We ran PBE on LaSi₂NbO₈ (space group I4̄m2) and found that its V/N is 12 Å3/atom. When Ge₂Bi₂STe₄ (space group Cm) is calculated with LDA, the V/N is 30 Å3/atom. We ran PBE+D3(BJ) on LuTlPI (space group R3m) (-3.6% biaxial strain in the (0001) plane) and found that its V/N is 29 Å3/atom. We ran PBE on Ta3NbC3Si (space group Immm) and found that its V/N is 13 Å3/atom. We ran PET-OMat-S (machine-learned potential) on Hf2ZrVN4 (space group Cmmm) and found that its V/N is 11 Å3/atom. When Pb₂ZrTiO₆ (space group Pmm2) is calculated with RPBE (remark: doubtful: it relaxed to a cell whose proportions differ from the given one's by over 8%), the V/N is 15 Å3/atom. When SiO₂ (space group I4₁/amd) (at 1.5 GPa) is calculated with non-SCC DFTB (tight binding), the V/N is 8 Å3/atom. In the lab, SiO2 (P3221) at ambient pressure shows a volume of 12.54 Å³/atom (diffraction). We ran PBE on ZrTaCN (space group P3m1) (-1.5% biaxial strain in the (0001) plane) and found that its V/N is 11 Å3/atom.